First-principles data

formula & space group & system & theory & remark & result & observed \\
\hline
tetragonal lithium indium oxide & P4/mmm, No. 123 & at 10 GPa & rev-vdW-DF2 & - & theoretical band gap 0.00 eV & LiInO2 (tetragonal, I41/amd) at ambient pressure: band gap 4.0 eV (powder, UV-vis diffuse reflectance) \\
layered lithium niobite & - & (11-20)-plane biaxial strain: +2% & AM05 & - & electron effective mass 1.35 mₑ & - \\
LaGdV2O6 & P4/mmm & - & r²SCAN & not the ground state; doubtful: it includes the strain energy of another functional's geometry & ΔEf -3.12 eV/atom & - \\
tetragonal Au6InSn & P4/mmm, No. 123 & - & LAK & - & mean density of states in a window of roughly ±0.2 eV centred on EF 0.333 states/eV per atom & - \\
L10 PtPd & P4/mmm & +0.75% biaxial strain in the (001) plane & GGA-PBE & without LO-TO splitting & ω_max(Γ) 199 1/cm & - \\
brookite TiO2 & Pbca & +0.5% biaxial strain in the (001) plane & GGA-PBEsol & - & theoretical band gap 2.34 eV & unstrained TiO2 (brookite, Pbca): band gap 3.2 eV (direct) \\
tetragonal BaSrW2O8 & I-4, No. 82 & (001)-plane biaxial strain: +2.25% & GGA-PBEsol & - & εzz (z normal to the (001) plane) -2.110 % & - \\
CuNbO3 & R-3 & - & GGA-PBE & - & lowest ω_opt(Γ) (< 0 if imaginary) 65.11 1/cm & - \\
tetragonal zinc indium selenide & I-4, No. 82 & (001)-plane biaxial strain: +0.75% & r²SCAN & - & theoretical band gap 1.51 eV & unstrained ZnIn2Se4 (I-4): band gap 1.82 eV \\
tetragonal Mg4CdS5 & I-4m2, No. 119 & - & SevenNet-0 (machine-learned potential) & - & cell volume per atom 23.7 Å3/atom & - \\
kyanite (Al2SiO5) & - & under uniaxial strain of +3% in the [001] direction & SevenNet-0+D3(BJ) (machine-learned potential) & - & ΔE vs. the undeformed cell 6.775 meV atom⁻¹; uniaxial stress (tension positive) 7.809 GPa & - \\
rhombohedral TiCrN2 & R-3m, No. 166 & - & LDA & - & magnetic moment per atom 0.49 Bohr magnetons per atom & - \\
trigonal Cd8S7Se & P3m1, No. 156 & - & PBEsol+D3(BJ) & - & cell volume per atom 24.8 Å3/atom & - \\
monoclinic W4S5Se3 & Cm, No. 8 & under uniaxial strain of -0.5% in the [001] direction & PBE+D3(BJ) & - & mh* (harmonic average over directions) 0.710 mₑ; ΔE vs. the undeformed cell 0.348 meV atom⁻¹; uniaxial stress (tension positive) -1.127 GPa & - \\
orthorhombic WSnS4 & Imma, No. 74 & - & GGA-PBEsol & without LO-TO splitting & ω_max(Γ) 361 1/cm & - \\
tetragonal FeCoNi6 & P4/mmm, No. 123 & - & GGA-PBEsol & - & mean density of states in a window of roughly ±0.2 eV centred on EF 1.265 states/eV per atom; spin polarization near EF -75.20 %; largest atomic spin magnetic moment 2.795 Bohr magnetons & - \\